Calculated properties

Compound, Symmetry, System, Method, Average volume per atom [Å³/atom], lab value
Ga₄Te₂SeS, #156, -, PBE+D3(BJ), 26.4, -
1T-HfTe₂, #164, -, rev-vdW-DF2, 29.8, -
GaAl2As3, P3m1, -, PBE, 23.6, -
InAuSb₂, #115, -, PBEsol, 31.5, -
SiO2, P6222, -0.75% biaxial strain in the (10-10) plane, non-SCC DFTB (tight binding), 12.9, unstrained SiO2 (P6222): volume 13.23 Å³/atom (diffraction)
AlSb, #216, -, revTPSS, 29.5, volume 28.86 Å³/atom (diffraction)
MgAgAs-type ScAuSn, -, +1.5% uniaxial strain along [001], CHGNet 0.3.0+D3(BJ) (machine-learned potential), 22.1, unstrained ScAuSn (F-43m): volume 22.04 Å³/atom (diffraction)
ZnSiN₂, #160, -2.4% biaxial strain in the (0001) plane, LDA, 9.9, -
Mg₄SiGe, #123, +3% uniaxial strain along [100], PBE, 22.1, -
η2-AlCu, -, started as C2/m, r2SCAN, 13.7, volume 14.03 Å³/atom (diffraction)
SrHfRu4Si4, C2/m, -, PBEsol, 16.1, -
NaLiPd₆, #12, -, PBEsol, 14.6, -
WMoCo₆, #187, -, MACE-MPA-0 (machine-learned potential), 11.6, -
PdNi6, Immm, +1.6% biaxial strain in the (010) plane, PET-OMat-S (machine-learned potential), 11.6, -
CdZnSe2, P3m1, -, MACE-MPA-0 (machine-learned potential), 26.9, -
rock-salt HfC, Fm-3m, -3% uniaxial strain along [001], r2SCAN, 12.2, -